- V6Ga2C (I4/mmm): PET-MAD-S 1.6 (machine-learned potential) formation enthalpy -0.35 eV per atom
- Zn$_{2}$SnCdTe$_{4}$ (Aem2): hybrid DFT (HSE06) (remark: doubtful: it includes the strain energy of another functional's geometry) total energy with respect to the I$\bar{4}$-ordered phase 3.193 meV per atom
- Cs2NaAlI6 (P-3m1): hybrid DFT (HSE06) theoretical direct band gap 2.808 eV
- copper(I) dicyanamide (CuC$_{2}$N$_{3}$) (Cmcm), under uniaxial strain of -2% in the [001] direction: HSE06+D3 longest Cu bond length in the first coordination shell 1.808 Å
- Cu$_{2}$Au$_{3}$ (P$\bar{3}$m1), under uniaxial strain of +3.6% in the [11$\bar{2}$0] direction: BEEF-vdW theoretical electronic band gap 0.00 eV
- PtV2S6 (C2/m), at 6 GPa: HSE06+D3(BJ) theoretical electronic band gap 0.00 eV
- Sn$_{2}$TiS$_{2}$Te$_{2}$Se$_{2}$ (C2/m), (100) plane strained biaxially by -2%: rev-vdW-DF2 mean density of states in a window of roughly ±0.2 eV centred on E$_{F}$ 0.382 states/eV per atom, elastic strain energy 4.263 meV per atom, direction-averaged in-plane stress σ$_{ip}$ (positive for tension) -1.310 GPa
- MgTeMoO6 (P21212), +1% biaxial strain in the (001) plane: rev-vdW-DF2 cell volume per atom 13.4 Å3/atom [measured: unstrained MgTeMoO6 (P21212): volume = 13.12 Å³/atom (296 K, diffraction)]